Calculated properties

formula	space group	case	experimental value	functional	remark	result
orthorhombic Au2Cu	Pnma, #62	-	-	DFT-r2SCAN	doubtful: it includes the strain energy of another functional's geometry	formation energy per atom -0.03 eV per atom
orthorhombic Pd8AuIn2 (010)	Immm, #71	10.6 Å film	-	DFT-HSE06	-	electronic density of states near the Fermi level (within about 0.2 eV) 0.346 states/eV per atom
K2TlAsCl6	R3	neutral Tl-on-K antisite (site 1 of 2), 30-atom cell, from the pure elements	-	DFT-r2SCAN	-	energy of formation 2.16 eV
cubic Na3TeF	Pm-3m, #221	-	-	DFT (LDA)	-	B0 38 GPa
BaZrPd2Sb2	P-3m1	(10-10) surface, 11.8 Å film	-	r2SCAN+SOC	-	electronic density of states near the Fermi level (within about 0.2 eV) 0.345 states/eV per atom
monoclinic Zr2CoGe2 (010)	C2/m, #12	7.9 Å film	-	HSE12s	doubtful: it includes the strain energy of another functional's geometry	surface energy σ 2.34 J/m^2
monoclinic Mo2SSeTe2	C2/m, #12	ultrathin sheet, 2 layers	-	HSE06+D3	-	CBM depth below vacuum 3.26 eV
Sn3Ge2Se10	P-3m1	In substituting for Sn (site 2 of 2), 1 in 9	-	rVV10	-	energy of substitution 0.08 eV
monoclinic ordered Mg0.25Cd0.75Te (010)	Cm, #8	11.5 Å film	-	DFT-HSE06	-	computed smallest direct gap 2.499 eV
Au3Ag4	C2/m	-	-	DFT-PBEsol	-	formation energy per atom 0.01 eV per atom
monoclinic tellurium trioxide (TeO3)	C2/m, #12	ultrathin sheet, 1 layer	bulk TeO3 (VF3-type rhombohedral (phase I, beta-TeO3), R-3c): band gap 3.25 eV (powder)	N12-SX	-	computed bandgap energy 4.66 eV
rhombohedral MgHgZn2S4 (11-20)	R3m, #160	3.9 Å film	-	DFT-HSE06	-	average nearest-neighbor distance 2.308 Å; z_max − z_min of the slab's atomic positions 2.499 Å; minimum interatomic distance 2.253 Å